| Compound | Symmetry | Case | Functional | Remark | Result | experiment |
|---|---|---|---|---|---|---|
| NaSrAs | F-43m | - | rMGGAC | - | calculated direct gap Eg,dir 2.392 eV | - |
| CoGa | P2₁3, No. 198 | - | HSE06 | doubtful | volume per atom 13.5 Å³ per atom | CoGa (Pm-3m): volume = 11.98 Å³/atom (diffraction) |
| Ca₅S₆Sr | C2/m, No. 12 | - | PBEsol | without LO-TO splitting | highest phonon wavenumber at q = 0 (without LO–TO splitting) 267 cm-1 | - |
| In₄NSb₃ | Pmm2, No. 25 | - | r2SCAN | without LO-TO splitting | highest phonon wavenumber at q = 0 (without LO–TO splitting) 474 cm-1 | - |
| CsKSe | P4/nmm, No. 129 | - | r2SCAN | - | min. optical phonon freq. at Γ (imag. as negative) 41.23 cm-1; mean κ_lat (T = 300 K) 0.731 W/(m·K); κ_lat ⊥ c at room temperature 0.768 W/(m·K); c-axis lattice thermal conductivity at room temperature 0.657 W/(m·K); lattice thermal conductivity (κxx + κyy + κzz)/3 at room temperature with one isotope per element 0.734 W/(m·K) | - |
| 1T-NbSe2 | P-3m1 | at 4 GPa | LDA | - | min. optical phonon freq. at Γ (imag. as negative) 161.2 cm-1 | - |
| CuLa₂Zn | Pmm2, No. 25 | - | WC | - | density of electronic states g(E) within roughly 0.2 eV on either side of the Fermi level 0.761 states/eV per atom; average vF 3.683 10⁵ m/s | - |
| TiMo5 | Cmmm | on the lattice of VMo5 | HSE06 | - | density of electronic states g(E) within roughly 0.2 eV on either side of the Fermi level 0.361 states/eV per atom | - |
| hcp Ag | P6₃/mmc, No. 194 | (112̄0) in-plane biaxial strain of +2% | PET-OMat-S (machine-learned potential) | without LO-TO splitting | highest phonon wavenumber at q = 0 (without LO–TO splitting) 143 cm-1 | - |
| As₄Ga₃In₂Sb | Imm2, No. 44 | - | M06-SX | - | calculated band-gap energy 0.51 eV | - |
| Cs3NaMoWO8 | P3m1 | +1% biaxial strain in the (0001) plane | PBEsol | - | min. optical phonon freq. at Γ (imag. as negative) 22.77 cm-1; orientationally averaged electronic relative permittivity εr,∞ 2.866; zero-frequency electronic refractive index (directional average) 1.693; optical birefringence (extraordinary minus ordinary) 0.041 | - |
| Ba₃HfO₉SnTi | P3m1, No. 156 | - | HSE06 | - | calculated band-gap energy 4.57 eV | - |
| CaAl2ZrO6 | R3 | - | PBEsol | - | volume per atom 10.1 Å³ per atom | - |
| Ir₃Ti₄W | I4/mmm, No. 139 | - | HISS | - | calculated band-gap energy 0.00 eV | - |
| CaIr₂Zr | P4/mmm, No. 123 | (001) in-plane biaxial strain of -4.5% | HSE06 | - | E_strain 65.17 meV atom⁻¹; mean biaxial stress (tension positive) -12.10 GPa | - |
| AlSb | F-43m | +0.75% shear strain between [110] and [001] | LDA | - | min. optical phonon freq. at Γ (imag. as negative) 315.4 cm-1 | - |